Computed values

PET-OMat-S (machine-learned potential) gives Pb2TeS [R-3m] (-1.5% biaxial strain in the (0001) plane) a cell volume per atom of 31 Å3/atom. WC gives cubic SrTiO3 (remark: doubtful: it includes the strain energy of another functional's geometry) a total-energy difference E − E_P4mm of 0.21 meV atom⁻¹. DFT (PBEsol) gives HfPtSi [Pnma, orthorhombic] a cell volume per atom of 16 Å3/atom. Experiment gives HfPtSi (Pnma) a volume of 15.91 Å³/atom (diffraction). DFT-LDA gives Mo2SSe2Te [P3m1, trigonal] (+0.8% isotropic strain within the (0001) plane) an elastic strain energy of 1.588 meV atom⁻¹ and a mean biaxial stress (tension positive) of 1.788 GPa. GLLB-SC predicts that ordered Ge0.5Si0.5O2 [C2221, orthorhombic] has an electron band mass of 0.59 mₑ. r2SCAN meta-GGA predicts that B2 NiTi has a D(E) averaged from about 0.2 eV below to about 0.2 eV above E_F of 1.262 states/eV per atom and an average band velocity magnitude at E_F of 3.612 10⁵ m/s. DFT (PBEsol) predicts that face-centered cubic Pt has a cell volume per atom of 15 Å3/atom. In the lab, it shows a volume of 15.09 Å³/atom (diffraction). HSE06 hybrid DFT gives zinc-blende InSb [F-43m] (+1% uniaxial strain along [111], other dimensions held) a calculated band gap E_g of 0.0 eV. Measurements on unstrained InSb (F-43m) find a band gap of 0.16 eV. r2SCAN+rVV10 gives NbTi3C4 [Pmmm] (+2.4% biaxial strain in the (001) plane) a calculated band gap E_g of 0.0 eV. DFT-LDA predicts that Nb2VN3 [P-3m1, trigonal] has a D(E) averaged from about 0.2 eV below to about 0.2 eV above E_F of 0.602 states/eV per atom. DFT (PBE) predicts that bcc Na has a D(E) averaged from about 0.2 eV below to about 0.2 eV above E_F of 0.452 states/eV per atom and an average band velocity magnitude at E_F of 10.83 10⁵ m/s. SevenNet-l3i5 (machine-learned potential) predicts that ScGa2AlO6 [R3, rhombohedral] has an elastic stiffness coefficient c44 of 75.57 GPa, a Voigt-Reuss-Hill Poisson ratio ν_VRH of 0.308, a polycrystalline longitudinal sound velocity of 7.787 km/s, a polycrystalline shear wave velocity of 4.105 km/s and a Debye temperature (elastic) of 629.6 K. DFT (PBE) gives Y2O3 [P21/m, monoclinic] (+1.5% isotropic strain within the (010) plane) an electron band mass of 1.01 mₑ. DFT (PBE) gives ordered Ga0.625Al0.375N [P3m1, trigonal] a calculated band gap E_g of 2.3 eV. r2SCAN meta-GGA predicts that TiVO4 [Cm, monoclinic] has a magnetic moment per atom of 0.2 μ_B/atom. DFT-LDA predicts that CuAu-I Ga0.5Al0.5As (-1% isotropic strain within the (001) plane) has a calculated band gap E_g of 1.0 eV.